Measurements on PbSe (Fm-3m) find a formation enthalpy of -99.26 kJ/mol, or -0.5144 eV/atom (powder, oxide-melt solution calorimetry). DFT (r2SCAN) predicts that clausthalite (lead selenide) (remark: doubtful: it includes the strain energy of another functional's geometry) has a formation energy of -0.67 eV per atom.

DFT (PBE) predicts that a free-standing 2D crystal of GaTe (gallium telluride) has an ionization potential of 5.31 eV.

In experiments on SiO2 (phase not stated), the electron affinity is 0.9 eV. PBE+D4 gives the (001) surface of stishovite (SiO2) (space group P42/mnm) (4.0 Å film) an electron affinity of 5.14 eV.

DFT (PBEsol) predicts that LaScTa2O8 (space group Cm, #8) has a computed band gap of 3.34 eV.